Calculated properties

crystal  symmetry  system  lab value  theory  remark  calculated bandgap energy [eV]
FeBr₂ (iron(II) bromide)  -  two-dimensional crystal, biaxially strained in plane by +2%  -  HSE06  doubtful: the run may have ended in a false, metastable or unconverged electronic or spin state  0.00
4H-tin disulfide  No. 186  -  band gap 2.22 eV (4-layer polytype, optical absorption)  HSE06@PBE  -  1.89